At the PBE level, a neutral Cu vacancy in Cu2GaAlO4 (P-3m1) (32-atom cell) (remark: doubtful) shows a total magnetic moment per cell of 1 μ_B.
According to rev-vdW-DF2, P replacing O (4-fold site) in monoclinic SrNbO<sub>3</sub> (C2/m) (1 in 18) (remark: doubtful: it includes the strain energy of another functional's geometry) has a substitutional energy of 5.66 eV.
At the r2SCAN level, In substituting for Al (site 1 of 4) in CuAl7 (C2/m) (1 in 21) shows a D(E) averaged from about 0.4 eV below to about 0.4 eV above E<sub>F</sub> of 0.349 states/eV per atom.
At the PW91 level, the (0001) face of trigonal Cu<sub>2</sub>Al<sub>3</sub> (P-3m1) (10.0 Å film) (remark: doubtful: it includes the strain energy of another functional's geometry) shows a surface energy γ of 1.15 J m-2.
At the PBE level, Cd substituting for In (site 3 of 6) in In6As5Sb (Pm) (8.33% Cd) shows an a-axis lattice constant of 7.697 angstrom, a lattice constant b of 4.377 angstrom, a c of 10.90 angstrom, an average distance from the dopant site to its 4 nearest neighbors of 2.670 angstrom and a relative change in volume per atom of -0.341 %.
According to PET-OMat-S (machine-learned potential), the (001) surface of rammelsbergite (NiAs2) (Pnnm) (3.6 Å film) has a surface energy γ of 0.85 J m-2.
At the r2SCAN+D4 level, the (0001) face of α-aluminum oxide (R-3c) (8.7 Å film) (remark: doubtful: it includes the strain energy of another functional's geometry) shows a surface energy γ of 2.08 J m-2. As measured, Al2O3 (R-3c) has a mean surface energy of 1 J/m² (from equilibrium with liquid nickel, sessile drop).
According to optB88-vdW, Lu replacing Hf (6-fold site) in trigonal Hf<sub>2</sub>S<sub>2</sub>SeTe (P3m1) (1 in 8) has a D(E) averaged from about 0.4 eV below to about 0.4 eV above E<sub>F</sub> of 0.218 states/eV per atom.
At the r2SCAN level, tetragonal WNi (P4/mmm) shows an enthalpy of formation of 0.12 eV atom⁻¹.
At the rev-vdW-DF2 level, the (001) face of alpha-chromium metal (8.5 Å film) (remark: doubtful) shows a D(E) averaged from about 0.2 eV below to about 0.2 eV above E<sub>F</sub> of 1.339 states/eV per atom.
At the SevenNet-0 (machine-learned potential) level, monoclinic Rh<sub>3</sub>Co<sub>4</sub>Ru<sub>5</sub> (C2) shows a bulk modulus B of 222 GPa.
At the PET-MAD-S 1.6 (machine-learned potential) level, the (001) face of monoclinic Ir<sub>2</sub>Al<sub>9</sub> (P2<sub>1</sub>/c) (8.7 Å film) shows a surface energy γ of 1.79 J m-2.
According to r2SCAN+D3(BJ), a two-dimensional structure of trigonal SnSTe (P3m1) (2 layers) has a D(E) averaged from about 0.2 eV below to about 0.2 eV above E<sub>F</sub> of 0.273 states/eV per atom.
According to r2SCAN+D3(BJ), a sheet of WMoSe4 (C2/m) (1 layer) has an average nearest-neighbour interatomic distance of 2.528 angstrom, a thickness excluding van der Waals radii of 3.326 angstrom, an a-axis lattice constant of 3.304 angstrom and a lattice constant b of 5.724 angstrom.
At the LDA level, the (11-20) face of beta-sodium disulfide (6.8 Å film) shows a CBM depth below vacuum of 2.89 eV.
At the PBE level, the (010) surface of PtPdSi2 (Pmn21) (11.1 Å film) shows an electron work function of 4.80 eV.
According to HSE06@PBE, Nb substituting for W in K2WO4 (P-1) (1 in 4) has a calculated largest spacing between adjacent energy levels near the Fermi level of 4.214 eV, a calculated energy of the lowest unoccupied state relative to the highest occupied state of 1.598 eV, a total magnetic moment per cell of 0.999 μ_B and a maximum local spin moment of 0.374 μ_B.
According to GFN1-xTB (tight binding), monoclinic ordered Si<sub>0.75</sub>Ge<sub>0.25</sub> (C2) has a V/N of 20.8 A^3/atom.
At the PBE level, the (11-20) surface of InGaS3 (R3c) (12.7 Å film) shows a VBM depth below vacuum of 6.60 eV.
At the rigid-ion Morse (force field) level, the (001) face of tetragonal ordered Zr<sub>0.5</sub>Ti<sub>0.5</sub>O<sub>2</sub> (I4<sub>1</sub>/a) (7.8 Å film) shows a surface energy γ of 1.25 J m-2.
According to PBE, the (101) surface of beta-Cu2HgI4 (I-42m) (5.6 Å film) has a surface energy γ of 0.06 J m-2.
According to EAM (force field), orthorhombic TiPd<sub>2</sub>Ag (Pmmn) has a V/N of 16.3 A^3/atom.
At the PBEsol level, the neutral O vacancy (site 2 of 2) in rhombohedral GaAlO<sub>3</sub> (R32) (40-atom cell) shows a mean outward NN displacement Δr around the defect of -0.026 angstrom and a largest displacement of a host atom of 0.118 angstrom.
At the LDA level, a two-dimensional structure of epsilon-indium monoselenide (2 layers) shows a CBM depth below vacuum of 4.97 eV. In the lab, InSe (layered, R3m) shows an electron affinity of 4.45 eV (few layers).
At the HSE06@PBE level, the (100) face of rutile stannic oxide (P4<sub>2</sub>/mnm) (7.2 Å film) shows a calculated bandgap energy of 3.02 eV. Experiment gives bulk SnO2 (P42/mnm) a band gap of 3.3 eV (powder, diffuse-reflectance absorption edge).
According to MACE-MPA-0 (machine-learned potential), monoclinic TiBr<sub>4</sub> (titanium tetrabromide) (C2/c) (remark: doubtful: it includes the strain energy of another functional's geometry) has an enthalpy of formation of -1.34 eV atom⁻¹. As measured, TiBr4 (cubic, Pa-3) has a formation enthalpy of -1.28 eV/atom.
According to r2SCAN+D3(BJ), a two-dimensional structure of rhombohedral ordered InTe<sub>0.5</sub>Se<sub>0.5</sub> (R3m) (1 layer) (remark: doubtful: it includes the strain energy of another functional's geometry) has an enthalpy of formation of -0.48 eV atom⁻¹.
At the PBE level, monoclinic TiTaAl<sub>6</sub> (C2/m) shows a calculated bandgap energy of 0.00 eV.
According to PBEsol, the neutral Nb vacancy in rhombohedral NaLiTaNbO<sub>6</sub> (R3) (40-atom cell, from the pure elements) has a formation enthalpy of 17.19 eV.
At the PBE+D3(BJ) level, Sb substituting for W in WMoS2Se2 (P-6m2) (1 in 4) shows a calculated largest spacing between adjacent energy levels near the Fermi level of 0.226 eV and a calculated energy of the lowest unoccupied state relative to the highest occupied state of 0.000 eV. When WMoS2Se2 (alloy, P63/mmc) is measured, the optical gap is 1.74 eV (nanostructure, UV-Vis absorbance).
According to PBE, Ba replacing K in rhombohedral KBr (potassium bromide) (R-3m) (under -2.4% of biaxial strain in the (111) plane, 25% Ba) (remark: doubtful) has a relative change in volume per atom of 4.190 %.
At the r2SCAN level, the (11-20) surface of In2GaAs3 (P3m1) (8.4 Å film) shows a CBM depth below vacuum of 3.86 eV.